Computed values

## Hf₃Ge₃N₈ (Imm2)
HSEsol results
calculated band gap: 1.91 eV

## LaCrP3 (P63/mmc)
DFT (PBE) results
a: 5.966 Å
unit cell dimension c: 5.736 Å

## PdSe₂O₅ (C2/c)
rev-vdW-DF2 results
calculated direct band gap: 0.824 eV

## WMo (Imma), uniaxial strain ∥ [010]: -1.2%
WC results
calculated band gap: 0.00 eV

## Al₂PAs (R3m)
DFT (PBE) results
a: 3.972 Å
unit cell dimension c: 38.93 Å
ρ: 2.995 g/cc
⟨d_NN⟩: 2.414 Å
minimum distance from P to its nearest neighbors: 2.386 Å
longest P–X distance (X = first-shell neighbor): 2.415 Å

## GeS, free-standing 2D crystal
hybrid DFT (HSE06) results
electron affinity χ: 3.09 eV

## GeSi₂ (C2/m), under biaxial strain of +3% in the (001) plane
DFT (PBEsol) results
lowest ω_opt(Γ) (< 0 if imaginary): 101.3 cm^-1

## herzenbergite (SnS), uniaxial strain ∥ [001]: +1%
rev-vdW-DF2 results
a: 11.32 Å
cell length b: 4.011 Å
unit cell dimension c: 4.359 Å
ρ: 5.060 g/cc
⟨d_NN⟩: 2.652 Å
minimum distance from S to its nearest neighbors: 2.652 Å
measured: SnS (Pnma): a = 11.4, b = 4.091, c = 4.21 Å (diffraction, on the paper's own axes); unstrained SnS (Pnma): density 5.08 g/cm³ (288 to 298 K)